First-principles data

With r²SCAN, we obtain for CsHClF (Ima2) a volume of 23.3 Å³ per atom. With r²SCAN, we obtain for half-Heusler MgAgAs (NM calculation) a volume of 20.1 Å³ per atom. As measured, MgAgAs (F-43m) has a volume of 20.25 Å³/atom (diffraction).